Simulation summary

Rb2CrSiTe4 (space group I222, No. 23) by DFT-r2SCAN => maximum local moment m_max 3.69 Bohr magnetons, magnetization 0.00 T, energy of the lowest non-ferromagnetic order relative to the ferromagnetic state -14.9 meV per magnetic atom
MnClF (space group Pmn21, No. 31) by r2SCAN+U+rVV10 => enthalpy of formation -2.24 eV atom⁻¹
CsTaSe5 (space group Cmc21, No. 36) by r2SCAN+rVV10 => net magnetization 0.00 μ_B/atom
LiSbS2 (space group R-3m) by DFT-r2SCAN => enthalpy of formation -0.73 eV atom⁻¹
SiPN3 (space group Pna21, No. 33) by DFT-r2SCAN => shear modulus μ 116 GPa, Young's modulus (Y) 275 GPa
ZnCoS2 (space group I-42d, No. 122) by DFT-r2SCAN => crystal density 4.15 g/cm³, E_hull (compound itself excluded from the hull) 15 meV/atom, cohesive energy per atom 3.76 eV atom⁻¹
vaterite-type YBO3 (space group C2/c, No. 15) by DFT-r2SCAN => volume 10.9 Å3/atom [experimental value: YBO3 (Cmcm): volume 10.89 Å³/atom (diffraction)]
Eu2I3Br (space group Pmc21) by r2SCAN+rVV10 (remark: the magnetic order is undecided) => maximum local moment m_max 6.93 Bohr magnetons, magnetization 0.79 T, energy of the lowest non-ferromagnetic order relative to the ferromagnetic state 1 meV per magnetic atom